Formula & Space group & System & measured & Method & Remark & Volume [Å³ per atom] \\
\hline
FeCo2In4 & I4/mmm, #139 & - & - & DFT-r2SCAN & doubtful: the run may have ended in a false, metastable or unconverged electronic or spin state & 17.6 \\
Ba2Mg2SeS3 & Pmm2 & - & - & rev-vdW-DF2 & - & 26.2 \\
Ca2CdSeO6 & R-3, #148 & - & - & DFT-r2SCAN & - & 12.0 \\
LaPd4Zn & Cmmm, #65 & -4.5% isotropic strain within the (100) plane & - & PET-OMat-S (machine-learned potential) & - & 17.8 \\
TiAlC2 & P4/mmm, #123 & - & - & DFT (LDA) & - & 9.6 \\
Ca3PbS4 & P4/mmm, #123 & under 6 GPa pressure & - & DFT-r2SCAN & - & 22.2 \\
ScKTe2 & P-421m & - & - & AM05 & - & 33.4 \\
KBaAs & P6_3/mmc, #194 & - & - & DFT-r2SCAN & - & 33.4 \\
Mg3Hf3NiPd5 & Cmm2, #35 & - & - & DFT-PBEsol & - & 16.8 \\
In3Ga3AlSb7 & R3m & - & - & DFT-r2SCAN & - & 31.6 \\
Ba2ErSbO6 & Fm-3m & - & volume = 14.80 Å³/atom (diffraction) & DFT-r2SCAN & - & 14.9 \\
LaPtAl3 & I4mm, #107 & - & - & sX-LDA & - & 19.7 \\
SiGe3 & R3m & -3% biaxial strain in the (0001) plane & - & Tersoff (force field) & - & 20.9 \\
GaSe2 & P1, #1 & - & - & PET-OMAD-S (machine-learned potential) & - & 24.1 \\
Cu2GeS2Se & Imm2, #44 & -0.5% isotropic strain within the (001) plane & - & DFT (LDA) & - & 18.8 \\
WZ AlAs & - & -2.4% axial strain in the [0001] direction & unstrained AlAs (F-43m): volume = 22.67 Å³/atom (diffraction) & DFT-r2SCAN & - & 22.5 \\
InGaAl2P4 & Pmm2 & - & - & GFN1-xTB (tight binding) & - & 22.7 \\
Sc2Ga3N5 & Imm2 & - & - & PET-MAD-S 1.6 (machine-learned potential) & - & 12.5 \\
scheelite-type ZrSiO4 & - & +1.6% isotropic strain within the (001) plane & unstrained ZrSiO4 (I41/a): volume = 9.81 Å³/atom (diffraction) & PET-OMAD-S+D3(BJ) (machine-learned potential) & - & 9.8 \\
ordered KCl0.5Br0.5 & R-3m, #166 & - & - & PET-OMAD-S (machine-learned potential) & - & 32.7 \\
RuCuAl6 & Cmmm, #65 & - & - & DFT-r2SCAN & - & 14.8 \\
Mn3PdPt2Ni6 & C2/m, #12 & - & - & DFT-r2SCAN & - & 12.5 \\
NbW4Mo & C2/m, #12 & - & - & DFT-HSE06 & - & 16.0 \\
NiAg4Cu2 & I4/mmm, #139 & - & - & DFT-r2SCAN & - & 15.7 \\